1. VZrTaO₆ (P4₂nm, tetragonal): HSE06 theoretical band gap 2.86 eV
2. Bi₂S₂BrI (Pmm2, orthorhombic): HSE06+D3 density 5.617 g/cm³, mean distance to the nearest neighbour 2.859 Å, lattice constant a 4.170 Å, lattice constant b 5.509 Å, lattice constant c 8.864 Å, mean distance from the Bi site to its 6 nearest neighbours 2.860 Å
3. PdP₂O₆ (Pmna, orthorhombic), [100] axis strained by +3%, remaining dimensions unchanged: HSE06 theoretical band gap 3.90 eV
4. LaNi₃Cu₂ (P6/mmm, hexagonal), biaxially strained by +1.2% in the (0001) plane: r2SCAN volume 14.7 Å³ per atom
5. YCrO₃ (R3̄c, rhombohedral), in the LaCrO₃ lattice: PBEsol largest spin moment on one atom 2.355 μB [observed: YCrO3 (Pnma): ordered moment 2.45 μB (for Cr, at 12 K, by neutron diffraction, on a powder)]
6. HfGeN₂O (I4mm, tetragonal): HLE17 (remark: doubtful: the gap is so narrow that the bands may be inverted) mean electron effective mass 0.18 electron masses
7. TiPtZn (P3̄m1, trigonal): MACE-MPA-0 (machine-learned potential) shear modulus (Hill average) 40.93 GPa, Young's modulus (Hill average) 113.5 GPa, elastic constant C11 269.1 GPa, elastic constant C12 158.7 GPa, elastic constant C13 100.3 GPa, elastic constant C33 246.4 GPa
8. Heusler TiCu₂Al: r2SCAN volume 13.4 Å³ per atom [observed: volume 13.66 Å³/atom (diffraction)]
9. Ir₂Zn₃ (P3̄m1, trigonal): HSE06 volume 15.8 Å³ per atom
10. ZrOsSi (P-62m): r2SCAN formation energy -0.90 eV per atom
11. AgSn₄ (Ccce, orthorhombic): MACE-MPA-0 (machine-learned potential) volume 26.4 Å³ per atom
12. Mg₆SO₃Se₂ (P1, triclinic), at 3 GPa: GW (G0W0 from HSE06) theoretical smallest direct gap 4.840 eV
13. NaAg₃Cl₂I₂ (C2, monoclinic): DD-RSH-CAM+SOC theoretical band gap 4.11 eV
14. wurtzite MgTe (P6₃mc, hexagonal): PBEsol volume 33.4 Å³ per atom [observed: volume 33.00 Å³/atom (diffraction)]
15. Nb₆MoW₂Pt₃ (Immm, orthorhombic): r2SCAN volume 16.8 Å³ per atom
16. O (P4₂/mnm, tetragonal): r2SCAN+D3(BJ)-ATM largest spin moment on one atom 0.659 μB
17. LaYCo (Immm, orthorhombic), [100] axis strained uniaxially by +1.6%: r2SCAN (remark: without LO-TO splitting) highest zone-center phonon frequency 179 cm⁻¹
18. SrH2PbO2BrCl (Cm), +1% uniaxial strain along [100]: PBEsol (remark: without LO-TO splitting) highest zone-center phonon frequency 3613 cm⁻¹
19. MgPt₆Cu (Fm3̄m, cubic): PBEsol (remark: doubtful) density of states within about 0.2 eV of the Fermi level 0.809 states/eV per atom
20. HfMo₂SiC₄ (P3m1, trigonal): optB86b-vdW density of states within about 0.2 eV of the Fermi level 0.380 states/eV per atom
21. Zn2GeSiN4 (I-42m): PET-OMat-S (machine-learned potential) bulk modulus 179 GPa
22. AsOBr (P4/nmm, tetragonal): r2SCAN+D3(BJ) density 5.404 g/cm³, mean distance to the nearest neighbour 2.389 Å, lattice constant a 3.567 Å, lattice constant c 8.249 Å, mean distance from the As site to its 4 nearest neighbours 2.101 Å
23. In3GaS3Se3 (R3): HSE06 theoretical smallest direct gap 0.423 eV
24. In₃Al₂AsSb₄ (R3m, rhombohedral), biaxially strained by -1% in the (0001) plane: BEEF-vdW lowest optical phonon at the zone centre (negative if imaginary) 24.70 cm⁻¹
25. half-Heusler TiCoSb (F4̄3m, cubic): LDA volume 16.0 Å³ per atom
26. 1T-SnSe₂, [11̄00] axis strained uniaxially by +2.25%: LDA (remark: doubtful: it relaxed to a cell whose proportions differ from the given one's by over 8%) volume 25.0 Å³ per atom [observed: unstrained SnSe2 (P-3m1): volume 25.64 Å³/atom (diffraction)]
27. CdIn2GeSbAs3 (Cm): SevenNet-l3i5 (machine-learned potential) volume 29.6 Å³ per atom
28. V₆MoRh (Cmmm, orthorhombic): SevenNet-l3i5 (machine-learned potential) volume 13.9 Å³ per atom
29. InGa₅As₆ (P31m, trigonal), [112̄0] axis strained by +3%, remaining dimensions unchanged: HSE06 lowest optical phonon at the zone centre (negative if imaginary) 57.90 cm⁻¹
30. Hf₂CrN₃ (Immm, orthorhombic), biaxially strained by +0.75% in the (001) plane: r2SCAN longest distance from Cr to its first shell of neighbours 2.257 Å, strain normal to the (001) plane -0.507 %
31. Na₂PbGeSe₄ (Cm, monoclinic), (010)-plane biaxial strain: +2.25%, cell clamped out of plane: r2SCAN lowest optical phonon at the zone centre (negative if imaginary) 40.38 cm⁻¹
32. HfTi₃Ge₂C₆ (P3m1, trigonal): PET-MAD-S 1.6+D3(BJ) (machine-learned potential) volume 13.1 Å³ per atom